Calculated properties

Calculations on the (110) face of ordered Zr<sub>0.5</sub>Ti<sub>0.5</sub>O<sub>2</sub> (space group No. 12) (7.4 Å slab) with DFT (PBEsol) yield an E<sub>surf</sub> of 0.71 J m⁻². Calculations on the (100) face of Hf1 O2 (space group No. 137) (8.8 Å slab) with DFT (PBEsol) (remark: doubtful: it includes the strain energy of another functional's geometry) yield an E<sub>surf</sub> of 1.58 J m⁻². Calculations on Zn2SnSiO6 (space group R3) with r2SCAN meta-GGA yield a volume per atom of 9.8 Å^3/atom. Calculations on a (110) slab of Rh (~8 Å thick, outermost Rh replaced by Fe) with rev-vdW-DF2 yield a density of states N(E) averaged over approximately E<sub>F</sub> ± 0.2 eV of 1.343 states/eV per atom, a spin polarisation near the Fermi level of -13.32 % and a largest single-site spin moment (m<sub>max</sub>) of 2.998 μB. Calculations on the (100) surface of Ga2AlAs2Sb (space group I-4m2) (4.2 Å film) with DFT (PBE) yield an E<sub>surf</sub> of 0.45 J m⁻². With DFT (PBE), we obtain for the (110) face of B3 ZnO (8.2 Å slab) an E<sub>surf</sub> of 0.87 J m⁻². With DFT (PBEsol), we obtain for Co4 Si4 Ti1 V3 (space group No. 6) a lattice parameter a of 5.929 Å, a lattice parameter b of 3.557 Å, a c of 6.773 Å, a mass density of 6.379 g/cm³, an average nearest-neighbor distance ⟨d<sub>NN</sub>⟩ of 2.322 Å and a lattice angle β of the conventional cell of 90.37 °. Calculations on Li6AsPO8 (space group Pm) with MACE-MPA-0+D3(BJ) (machine-learned potential) yield an arithmetic mean of the Voigt and Reuss shear moduli of 41.18 GPa, a VRH-averaged elastic modulus E of 104.8 GPa, a largest normal-mode wavenumber at the simulation cell's Brillouin-zone center of 967.2 cm⁻¹, a Poisson's ratio (Voigt–Reuss–Hill average) of 0.273, a v<sub>L</sub> (polycrystal) of 6.842 km/s and a v<sub>t</sub> (polycrystal) of 3.823 km/s. Calculations on the (010) face of Ge1 Hf1 Si1 Ti1 (space group No. 6) (5.5 Å slab) with DFT (PBEsol) yield an E<sub>surf</sub> of 1.85 J m⁻². With SevenNet-0 (machine-learned potential), we obtain for ZnGeN2 (space group R3m) an arithmetic mean of the Voigt and Reuss shear moduli of 66.13 GPa, a VRH-averaged elastic modulus E of 173.8 GPa, a stiffness matrix element C11 of 259.5 GPa, a stiffness matrix element C12 of 116.2 GPa, a stiffness matrix element C13 of 88.61 GPa and a stiffness matrix element C33 of 296.3 GPa. With DFT (PBE), we obtain for Pt substituting for Li in Li2PNO6 (space group R32) (12.5% Pt) a lattice parameter a of 4.984 Å, a c of 15.85 Å, an average distance from the impurity site to the 6 nearest atoms of 2.399 Å and an atomic volume change ΔΩ/Ω<sub>0</sub> of 3.130 %. Calculations on Mg<sub>Si</sub> (site 2 of 6) in ordered Sn<sub>0.25</sub>Si<sub>0.75</sub> (space group No. 160) (substituted fraction x = 1/24) with r2SCAN meta-GGA yield a calculated energy of the lowest unoccupied state relative to the highest occupied state of 0.000 eV. Calculations on Na2ClBr (space group R-3m) with DFT (PBEsol) (remark: doubtful: it includes the strain energy of another functional's geometry) yield a formation energy from the elements of -1.76 eV atom⁻¹. Calculations on the (11-20) face of Ag1 Al2 Ni1 (space group No. 160) (8.6 Å slab) with r2SCAN meta-GGA yield a work function of 4.24 eV. Calculations on the (010) surface of Sn2Sb2Se5 (space group Cm) (11.8 Å film) with WC yield an E<sub>vac</sub> − E<sub>VBM</sub> of 4.65 eV. With DFT (PBEsol), we obtain for the (001) face of beta-FeB (space group No. 62) (8.0 Å slab) a work function of 4.65 eV. As measured, FeB (Pnma) has a work function of 3.6 eV. With DFT-LDA, we obtain for ordered Hf<sub>0.25</sub>Zr<sub>0.75</sub>O<sub>2</sub> (space group No. 121) a calculated largest E<sub>g</sub> near the Fermi energy of 4.025 eV and a calculated energy of the lowest unoccupied state relative to the highest occupied state of 4.025 eV. Calculations on the (0001) face of 2H-Ag (9.5 Å slab) with DFT-LDA (remark: doubtful: the k-mesh, or the interpolation on it, may be too coarse) yield a work function of 4.89 eV. As measured, Ag (Fm-3m) has a work function of 4.74 eV. With PET-OMat-S (machine-learned potential), we obtain for the (100) surface of TiMo (space group Cmmm) (4.8 Å film) an E<sub>surf</sub> of 2.26 J m⁻². With DFT (PBE), we obtain for the (110) face of nantokite (CuCl) (5.7 Å slab) an E<sub>vac</sub> − E<sub>VBM</sub> of 5.38 eV. Calculations on Al9 Nb1 Ta1 Ti1 (space group No. 8) with DFT (PBE) (remark: doubtful: it includes the strain energy of another functional's geometry) yield a ΔE<sub>mix</sub> vs. C2/m TiNb<sub>2</sub>Al<sub>9</sub> and C2/m TiTa<sub>2</sub>Al<sub>9</sub> of -0.296 meV atom⁻¹. With DFT (PBEsol), we obtain for S<sub>As</sub> (site 3 of 3) in Al6 As3 P1 Sb2 (space group No. 1) (substituted fraction x = 1/6) (remark: doubtful: it includes the strain energy of another functional's geometry) an energy of substitution of -0.06 eV. With DFT (PBEsol), we obtain for a (110) film of InAs (about 11 Å thick, with Sb for the outermost As) an E<sub>vac</sub> − E<sub>CBM</sub> of 4.10 eV. With HSE06 hybrid DFT, we obtain for an isolated sheet of Bi1 Sb1 Se1 Te2 (space group No. 10) (1 layer thick) a calculated direct band gap of 1.411 eV. Calculations on Sc3GaInN5 (space group Fmm2) with r2SCAN meta-GGA yield a mass density of 5.670 g/cm³, an average nearest-neighbor distance ⟨d<sub>NN</sub>⟩ of 2.175 Å and a mean In–neighbor distance (6 nearest neighbors) of 2.294 Å. With DFT (PBEsol), we obtain for a neutral Si vacancy (site 1 of 7) in SnSi7 (space group Cm) (32-atom cell) an average outward relaxation of the first-neighbor shell around the defect of -0.315 Å and a maximum host-atom displacement of 0.787 Å. Calculations on the (10-10) face of ordered Mg<sub>0.5</sub>Zn<sub>0.5</sub>Se (space group No. 166) (4.4 Å slab) with revPBE+D3(BJ) yield an E<sub>vac</sub> − E<sub>VBM</sub> of 4.28 eV. With DFT-LDA, we obtain for Br1 Cr1 S1 (space group No. 59) a largest single-site spin moment (m<sub>max</sub>) of 2.712 μB. When it is measured, the ordered moment is 3.09 μB (orthorhombic FeOCl-type, for Cr, 1.8 K, neutron powder diffraction). Calculations on an isolated sheet of Bi2 Sb2 Se3 Te3 (space group No. 6) (1 layer thick) with HSE06@PBE yield a calculated direct band gap of 1.422 eV. With DFT (PBEsol), we obtain for the (10-10) surface of HfTa2C3 (space group P-3m1) (11.0 Å film) an E<sub>surf</sub> of 4.09 J m⁻². Calculations on B<sub>i</sub><sup>×</sup> in cubic SiP<sub>2</sub> (P-rich case, periodic cell with 24 atoms) with DFT (PBEsol) yield a formation energy E<sub>f</sub> of 1.40 eV. Calculations on the (100) face of Ge2 Mo1 Ru1 (space group No. 4) (4.9 Å slab) with r2SCAN meta-GGA (remark: doubtful: it includes the strain energy of another functional's geometry) yield an E<sub>surf</sub> of 1.73 J m⁻².